Simulation summary

r2SCAN+rVV10 predicts that perovskite Ti₃AlC (-0.75% isotropic strain within the (001) plane) has an average volume per atom of 14 Å³ per atom.
SCAN gives CuAu-ordered GaAlN2 in P-4m2 an average volume per atom of 11 Å³ per atom.
Experimentally, unstrained CaPd2As2 (I4/mmm) has a band gap of 0 eV (a metal, no gap). r2SCAN gives CaPd₂As₂ in I4/mmm, #139 (at the lattice parameters of SrPd₂As₂) a computed bandgap of 0.0 eV.
PBEsol on HSE06 bands with spin–orbit coupling predicts that NaInO₂ in R3̄m, #166 (+3.6% isotropic strain within the (0001) plane) has a directionally averaged electron mobility at 300 K of 176.1 cm²/Vs, an electron mobility at 300 K averaged over directions in the strained plane of 195.8 cm²/Vs and a μ_n (300 K, normal to strain plane) of 136.7 cm²/Vs.